Computed values

Crystal; Space group; Case; Theory; Calculated minimum direct energy gap [eV]; measured
KScHf2O6; P4/mmm, no. 123; -; PBE0; 4.422; -
Bi2Te2Se; -; 2D sheet, +1% biaxial strain in its plane; LDA+SOC; 0.441; -
Mg2GeO2S2; Cm, no. 8; -; HSE06@PBE; 2.164; -
delafossite copper scandium oxide; R-3m, no. 166; -; WC; 2.286; optical gap = 3.88 eV (3-layer polytype, powder, UV-vis absorption spectra)
AlBN2; P3m1; -1.2% biaxial strain in the (0001) plane; HSE06@PBE; 6.642; -
Na2SeO; P-6m2, no. 187; at 10 GPa; HSE06@PBE; 1.207; -
InAlN2; P3m1, no. 156; +2% biaxial strain in the (11-20) plane, other dimensions held; GGA-PBEsol; 0.700; Al0.5In0.5N (alloy, wurtzite, P63mc): optical gap = 2.56 eV (film, sputtered on sapphire, degenerate n-type 10^20-10^21 cm-3, Burstein-Moss shifted)
CsTlPb2F6; R3, no. 146; +1% biaxial strain in the (0001) plane; GGA-PBEsol; 3.987; -
PbTiO3 (lead titanate); R3m, no. 160; -; PW91; 2.152; -
ScPb2NbO6; Pmm2; +1.5% uniaxial strain along [010]; r²SCAN; 2.780; unstrained ScPb2NbO6 (alloy, Pm-3m): band gap = 3.2 eV (optical absorption edge)
RbF (rubidium fluoride); -; 2D sheet; HSE06; 6.284; -
KLaHf2O6; Fm-3m, no. 225; on the lattice of KLaTi2O6; HSEsol; 4.879; -